Simulation summary

formula; space group; case; method; volume [Å³/atom]; lab value
rock-salt GaP; #225; at 1.5 gigapascals; r2SCAN+rVV10; 16.3; GaP (F-43m) at ambient pressure: volume 20.24 Å³/atom (diffraction)
CuTiO2; #166; -; WC; 11.0; -
SnGe2O6; #21; -; MACE-MPA-0 (machine-learned potential); 18.7; -
CaZrO2Se; #123; -; SCAN; 18.4; -